At the vdW-DF3-opt2 level, FeMo7S16 in P-6m2 (remark: the magnetic order is undecided) shows a largest atomic moment of 1.78 μB, a magnetisation of 0.06 T, a size of the spin polarisation at Fermi level of 100 % and a lead of parallel spins over the best other order of -1 meV per magnetic atom. At the r²SCAN level, ScNi4Au in F-43m (remark: the magnetic order is undecided) shows a net moment of 0.20 μB/atom. In the lab, CdP2 (tetragonal) shows an electronic permittivity of 8.1 (single crystal, in the basal plane, 300 K, infrared reflectivity oscillator fit). According to r²SCAN, β-CdP2 in P43212 has an electronic permittivity by r2SCAN of 8.86. Measurements on K2NaGaP2 (Ibam) find a density of 2.521 g/cm³ (orthorhombic, X-ray density). At the r²SCAN level, K2NaGaP2 in Ibam shows a density of 2.54 g/cm³, an energy above competing phases of -41 meV/atom and a cohesive energy of 2.67 eV/atom. According to r2SCAN+rVV10, Mg4Sb2Te in I-42d has a net moment of 0.00 μB/atom. In the lab, BaF2 (Fm-3m) shows a band gap of 10.5 eV. At the HSE06 level, cubic BaF2 in Fm-3m shows a theoretical band gap of 8.83 eV. According to r²SCAN, Y2Cd in P63/mmc has a net moment of 0.00 μB/atom. At the r²SCAN level, GdYCu4 in Imm2 shows an energy of formation of -0.22 eV/atom. At the RPBE level, the (001) surface of Tb3Ni2B2N3 in I4/mmm shows an adsorption energy of C by RPBE of 3.00 eV. At the r²SCAN level, Zr3TaC4 in Pm-3m shows a theoretical band gap of 0.00 eV. According to r2SCAN+rVV10, the (20-1) surface of Y2RhSi2 in C2/m has a work function of 3.00 eV. According to r²SCAN, BaZrTeO6 in P-31c has an energy of formation of -2.53 eV/atom. In experiments on GeSe (Pnma), the volume is 22.57 Å³/atom (diffraction). At the vdW-DF-cx level, α-GeSe in Pnma shows a volume of 22.4 Å³/atom. At the PBEsol level, CoV2Se4 in C2/m shows a density of 7.07 g/cm³ and a states at Fermi level of 0.69 per eV per atom. According to r²SCAN, Pt7InSi2 in I4/mmm has an energy of formation of -0.66 eV/atom. According to HSE06, B3 MgSe has a complexity factor of the holes in HSE06 of 2.0, a hole mass in HSE06, in the lightest direction of 1.39 mₑ, a hole mass in HSE06, in the heaviest direction of 1.39 mₑ, a least vertical distance from the holes' band to the next, near its edge, in HSE06 of 0.00 eV, an assured complexity factor of the holes in HSE06 of 2.0 and an assured density-of-states mass of the holes in HSE06 of 2.20 mₑ. At the PBEsol level, Ti5Te (201) in C2/m shows a work function of 3.47 eV. At the G0W0 with the Bethe-Salpeter equation (from r2SCAN) level, Na2Mo3Te3O16 in C2 shows an energy of the lowest direct exciton by G0W0 and the Bethe-Salpeter equation of 3.46 eV and a theoretical binding energy of the exciton that the optical gap counts of 0.91 eV. According to r2SCAN+rVV10, Ni2Se in Cmcm has a shear modulus of 33 GPa and a Young's modulus of 82 GPa. At the r²SCAN level, the (061) surface of YGeSi in Cmcm shows a surface energy of 0.81 J/m2. At the r2SCAN+rVV10 level, Cs3Bi2I6Cl3 in P-3m1 shows a volume of 41.7 Å³/atom. At the r²SCAN level, the (010) surface of Zn3P2S8 in C2 shows a surface energy of 0.20 J/m2. According to r²SCAN, LaHgGa (0001) in P63mc has an adsorption energy of whole CH4 in r2SCAN of -0.13 eV. According to r²SCAN, the (111) surface of InGa3N4 in P-43m (remark: may be polar) has a surface energy of 2.31 J/m2. At the PBEsol level, CuCrO4 (112) in Cmcm shows a work function of 6.99 eV. At the optB86b-vdW level, Zr2GeAsTe2 in P-4m2 shows a volume of 23.2 Å³/atom. At the r²SCAN level, CaCdTi2O6 in R3 shows a shear modulus of 63 GPa and a Young's modulus of 167 GPa. According to r2SCAN+rVV10, the (211) surface of La3ZrO in Pm-3m has a surface energy of 1.28 J/m2. According to r2SCAN+rVV10, Ag2CuSnS4 (103) in I-42m (remark: perhaps lowered by a distortion) has a surface energy of 0.63 J/m2. According to r2SCAN+rVV10, a neutral S vacancy (VS) in ZrS3 in P21/m has a change of the net moment by a vacancy of 0.00 μB. At the HSE06 level, Na2Sn2Se3 in P21/c shows a theoretical least direct gap of 2.09 eV and a theoretical band gap with spin-orbit coupling of 1.75 eV. At the HSE06 level, Ag8Au(BC4N4)7(CN)4 in Cm shows a theoretical least direct gap of 4.23 eV.